Within hybrid DFT (HSE06), cubic TiW (#227) (remark: without LO-TO splitting) is found to have a highest-frequency Γ mode without LO–TO splitting of 246 cm-1. Within hybrid DFT (HSE06), NiCo2Al3 (P4/mmm) (remark: without LO-TO splitting) is found to have a highest-frequency Γ mode without LO–TO splitting of 416 cm-1. rhombohedral Ga4Al3PAs6 (#160) (+3% [0001] uniaxial strain, lateral dimensions fixed) was studied in MVS, where its calculated min. direct gap equals 2.215 eV. orthorhombic Cs2ZnCl2F3 (#65) was studied in hybrid DFT (HSE06), where its bulk modulus equals 23 GPa. Within DFT (LDA), tetragonal ordered Ga0.8In0.2As (#119) (remark: doubtful: it includes the strain energy of another functional's geometry) is found to have an E_form of -0.27 eV/atom. Within hybrid DFT (HSE06), monoclinic Na2CaSnSTe3 (#8) is found to have an average electron effective mass of 0.43 m0. Measurements on unstrained YTaO4 (C2/c) find an optical gap of 5.0 eV (single crystal, absorption edge from Tauc plots of polarized transmittance). M'-YTaO4 ((010) in-plane biaxial strain of -1.5%, no out-of-plane cell relaxation) was studied in hybrid DFT (HSE06), where its calculated min. direct gap equals 6.134 eV. cubic Zr3In (#223) was studied in DFT (r2SCAN), where its E_form equals -0.29 eV/atom.